According to PET-MAD-S 1.6 (machine-learned potential), Na3ScAs2 (No. 65) (pressurized to 4 GPa) (remark: doubtful: it relaxed to a cell whose proportions differ from the given one's by over 8%) has a volume of 26.3 Å³/atom.

At the PET-OMat-S (machine-learned potential) level, Zr3Ti2Ge3 (No. 193) shows a volume of 18.3 Å³/atom.

According to PBEsol, InSb (No. 71) ((100) biaxial strain, ε = -0.5%) has a volume of 26.2 Å³/atom. Experimentally, unstrained InSb (F-43m) has a volume of 34.12 Å³/atom (diffraction).

At the PET-OMAD-S+D3(BJ) (machine-learned potential) level, NaH4BO4 (No. 14) (pressurized to 0.5 GPa) shows a volume of 8.1 Å³/atom. Experimentally, NaH4BO4 (P21/c) at ambient pressure has a volume of 8.88 Å³/atom (diffraction).

At the PBEsol level, zinc-blende ZnS shows a volume of 19.2 Å³/atom. In experiments on ZnS (F-43m), the volume is 19.78 Å³/atom (diffraction).

At the PBE level, TaNbO5 (No. 31) (uniaxially strained by +1% along [001]) shows a volume of 14.3 Å³/atom.

According to PET-OMat-S (machine-learned potential), Ce3ZrO8 (C2/m) has a volume of 13.0 Å³/atom.

At the PET-MAD-S 1.6 (machine-learned potential) level, Cu6TaNbTe8 (No. 111) ((110) biaxial strain, ε = +0.8%) shows a volume of 26.7 Å³/atom.